First-principles data

W3MoO12 (Pmm2), (100)-plane biaxial strain: +0.75%
functional: GGA-PBEsol
lattice constant a: 5.287 Å
lattice constant b: 10.72 Å
lattice constant c: 3.966 Å
density: 6.199 g/cm³
mean distance to the nearest neighbour: 1.827 Å
shortest distance from O to its first shell of neighbours: 1.718 Å

4H-BaRuO3 (P6_3/mmc)
functional: GGA-PBEsol
lattice constant a: 5.703 Å
lattice constant c: 9.455 Å
density: 7.142 g/cm³
mean distance to the nearest neighbour: 2.159 Å
measured: a = 5.729, c = 9.5 Å (4-layer polytype, single crystal, single-crystal X-ray diffraction)

Ta3Al3C5 (P63/mmc), at 10 GPa
functional: GGA-PBEsol
lattice constant a: 3.204 Å
lattice constant c: 26.23 Å
density: 9.739 g/cm³
mean distance to the nearest neighbour: 2.058 Å
shortest distance from C to its first shell of neighbours: 1.850 Å
longest distance from C to its first shell of neighbours: 2.226 Å

hexagonal GeO2, 4.5 GPa
functional: GGA-PBEsol
lattice constant a: 4.771 Å
lattice constant c: 5.600 Å
density: 4.720 g/cm³
change in volume: -9.907 %
measured: GeO2 (α-quartz type, P3121) at ambient pressure: a = 4.987, c = 5.652 Å (299 K), density = 4.228 g/cm³ (298 K)

Zr2WVO8 (Cmmm), (001)-plane biaxial strain: -0.5%
functional: r²SCAN
lattice constant a: 6.687 Å
lattice constant b: 6.763 Å
lattice constant c: 6.350 Å
density: 6.306 g/cm³
mean distance to the nearest neighbour: 1.973 Å
shortest distance from V to its first shell of neighbours: 2.023 Å

MnFe2Ni3 (P2/m)
functional: GGA-PBE
lattice constant a: 4.342 Å
lattice constant b: 2.591 Å
lattice constant c: 6.203 Å
density: 8.161 g/cm³
mean distance to the nearest neighbour: 2.489 Å
β of the conventional cell: 91.83 °

niccolite (NiAs), (0001)-plane biaxial strain: -1%
functional: GGA-PBEsol
lattice constant a: 3.565 Å
lattice constant c: 5.000 Å
density: 8.065 g/cm³
mean distance to the nearest neighbour: 2.408 Å
shortest distance from As to its first shell of neighbours: 2.408 Å
longest distance from As to its first shell of neighbours: 2.408 Å
measured: unstrained NiAs (NiAs type, P63/mmc): a = 3.61, c = 5.03 Å; unstrained NiAs (hexagonal, P63/mmc): density = 7.57 g/cm³

PtNiGe2 (Pmc2_1), uniaxially strained by -2.4% along [010]
functional: GGA-PBEsol
lattice constant a: 3.595 Å
lattice constant b: 5.830 Å
lattice constant c: 5.547 Å
density: 11.40 g/cm³
mean distance to the nearest neighbour: 2.393 Å
shortest distance from Ge to its first shell of neighbours: 2.374 Å

Hf5FeBi3 (P6_3/mcm)
functional: GGA-PBE
lattice constant a: 8.847 Å
lattice constant c: 5.841 Å

Al2NP (P3m1), (0001)-plane biaxial strain: +1%
functional: GGA-PBEsol
lattice constant a: 3.491 Å
lattice constant c: 5.744 Å
density: 2.709 g/cm³
mean distance to the nearest neighbour: 2.030 Å
shortest distance from N to its first shell of neighbours: 1.898 Å
longest distance from N to its first shell of neighbours: 2.068 Å

hexagonal diamond Si (P6_3/mmc)
functional: DFT-LDA
lattice constant a: 3.810 Å
lattice constant c: 6.302 Å
density: 2.355 g/cm³
mean distance to the nearest neighbour: 2.339 Å
measured: a = 3.8, c = 6.28 Å (δ-Si, α-La type, decompressed from β-Si); Si (Fd-3m): density = 2.33 g/cm³ (bulk)

GeSi2O6 (C2), (001)-plane biaxial strain: -1%
functional: GGA-PBE
lattice constant a: 8.719 Å
lattice constant b: 4.955 Å
lattice constant c: 5.596 Å
density: 3.088 g/cm³
mean distance to the nearest neighbour: 1.644 Å
shortest distance from Ge to its first shell of neighbours: 1.751 Å

orthorhombic Mo2C, (001)-plane biaxial strain: -0.5%
functional: DFT-LDA
lattice constant a: 4.666 Å
lattice constant b: 5.937 Å
lattice constant c: 5.170 Å
density: 9.457 g/cm³
mean distance to the nearest neighbour: 2.075 Å
shortest distance from C to its first shell of neighbours: 2.075 Å
measured: Mo2C (orthorhombic beta phase, Pbcn): a = 4.733, b = 6.029, c = 5.205 Å (300 K, Pbcn setting, powder XRD, on the paper's own axes); unstrained Mo2C (α, Pbcn): density = 8.9 g/cm³

InGaN2 (P4/mmm)
functional: GGA-PBEsol
lattice constant a: 3.165 Å
lattice constant c: 4.469 Å
density: 7.882 g/cm³
mean distance to the nearest neighbour: 2.234 Å
shortest distance from N to its first shell of neighbours: 2.234 Å
longest distance from N to its first shell of neighbours: 2.238 Å

LaCo9Ge4 (I4/mcm)
functional: GGA-PBE
lattice constant a: 7.912 Å
lattice constant c: 11.85 Å
measured: a = 7.983, c = 11.874 Å (polycrystal, 295 K, powder XRD)

ZnSO4 (F-43m), 3 GPa
functional: GGA-PBEsol
lattice constant a: 7.697 Å
density: 2.352 g/cm³
mean distance to the nearest neighbour: 1.529 Å
shortest distance from O to its first shell of neighbours: 1.460 Å
longest distance from O to its first shell of neighbours: 1.460 Å
change in volume: -3.468 %
measured: ZnSO4 (Pnma) at ambient pressure: density = 3.8 g/cm³

HfPtS4 (P2/m)
functional: PBE+D3(BJ)
lattice constant a: 5.622 Å
lattice constant b: 3.596 Å
lattice constant c: 5.883 Å
density: 7.012 g/cm³
mean distance to the nearest neighbour: 2.446 Å
β of the conventional cell: 92.22 °

beta-Zn2V2O7 (C2/m), uniaxially strained by -1.2% along [100]
functional: r²SCAN
lattice constant a: 6.421 Å
lattice constant b: 8.532 Å
lattice constant c: 4.991 Å
density: 4.313 g/cm³
mean distance to the nearest neighbour: 1.771 Å
shortest distance from V to its first shell of neighbours: 1.701 Å

PbSiP2 (R3m), 2 GPa
functional: rVV10
lattice constant a: 3.751 Å
lattice constant c: 24.84 Å
density: 4.893 g/cm³
mean distance to the nearest neighbour: 2.355 Å

Mg3CdZn2O6 (Cm)
functional: GGA-PBEsol
lattice constant a: 17.32 Å
lattice constant b: 3.307 Å
lattice constant c: 5.248 Å
density: 4.554 g/cm³
mean distance to the nearest neighbour: 1.984 Å
β of the conventional cell: 90.32 °

MnZnS2 (Cm), -1% biaxial strain in the (010) plane
functional: GGA-PBEsol
lattice constant a: 6.423 Å
lattice constant b: 3.849 Å
lattice constant c: 6.603 Å
density: 3.964 g/cm³
mean distance to the nearest neighbour: 2.296 Å
shortest distance from Zn to its first shell of neighbours: 2.305 Å

HfSnS4 (P-3m1), uniaxially strained by -1% along [11-20]
functional: PBE+D3(BJ)
lattice constant a: 3.633 Å
lattice constant c: 11.62 Å
density: 5.353 g/cm³
mean distance to the nearest neighbour: 2.554 Å
shortest distance from S to its first shell of neighbours: 2.542 Å
longest distance from S to its first shell of neighbours: 2.578 Å

K4AgAuSbAs (Cm), +1.5% biaxial strain in the (001) plane
functional: GGA-PBEsol
lattice constant a: 7.998 Å
lattice constant b: 10.34 Å
lattice constant c: 6.086 Å
density: 4.341 g/cm³
mean distance to the nearest neighbour: 3.007 Å
shortest distance from Ag to its first shell of neighbours: 2.530 Å

ZrWMo2N4 (P2/m)
functional: GGA-PBEsol
lattice constant a: 4.975 Å
lattice constant b: 2.895 Å
lattice constant c: 5.743 Å
density: 10.50 g/cm³
mean distance to the nearest neighbour: 2.169 Å
β of the conventional cell: 90.02 °

W4S5Se3 (P3m1), (0001)-plane biaxial strain: -1.5%
functional: PBE+D3(BJ)
lattice constant a: 3.149 Å
lattice constant c: 24.87 Å
density: 8.807 g/cm³
mean distance to the nearest neighbour: 2.442 Å
shortest distance from Se to its first shell of neighbours: 2.513 Å
longest distance from Se to its first shell of neighbours: 2.520 Å

wurtzite AlN (P6_3mc), (0001)-plane biaxial strain: -1%
functional: GGA-PBE
lattice constant a: 3.101 Å
lattice constant c: 5.051 Å
density: 3.236 g/cm³
mean distance to the nearest neighbour: 1.892 Å
shortest distance from N to its first shell of neighbours: 1.892 Å
longest distance from N to its first shell of neighbours: 1.913 Å
measured: unstrained AlN (wurtzite, P63mc): a = 3.11, c = 4.98 Å (298 K, ultrafine powder, X-ray diffraction), density = 3.26 g/cm³ (300 K)

AlB5P6 (Amm2)
functional: PBE+D3(BJ)
lattice constant a: 6.804 Å
lattice constant b: 3.282 Å
lattice constant c: 17.51 Å
density: 2.267 g/cm³
mean distance to the nearest neighbour: 1.884 Å
shortest distance from B to its first shell of neighbours: 1.788 Å

Pb2ZrTiO6 (P4/mmm)
functional: GGA-PBEsol
lattice constant a: 4.048 Å
lattice constant c: 8.020 Å
density: 8.205 g/cm³
mean distance to the nearest neighbour: 2.140 Å
shortest distance from Pb to another atom: 2.775 Å

Ca6MgTl (R-3m)
functional: r²SCAN
lattice constant a: 5.802 Å
lattice constant c: 28.41 Å
density: 2.822 g/cm³
mean distance to the nearest neighbour: 3.493 Å
shortest distance from Tl to its first shell of neighbours: 3.449 Å
longest distance from Tl to its first shell of neighbours: 3.527 Å

MgGd4Ga12 (Im-3m)
functional: PBE+U
lattice constant a: 8.824 Å

Bi2TiAlO6 (Amm2)
functional: GGA-PBEsol
lattice constant a: 7.726 Å
lattice constant b: 5.479 Å
lattice constant c: 5.593 Å
density: 8.260 g/cm³
mean distance to the nearest neighbour: 1.958 Å
shortest distance from O to its first shell of neighbours: 1.871 Å

SiGe (Cm), uniaxially strained by +1.5% along [100]
functional: DFT-LDA
lattice constant a: 14.69 Å
lattice constant b: 3.879 Å
lattice constant c: 9.241 Å
density: 3.966 g/cm³
mean distance to the nearest neighbour: 2.370 Å
shortest distance from Si to its first shell of neighbours: 2.331 Å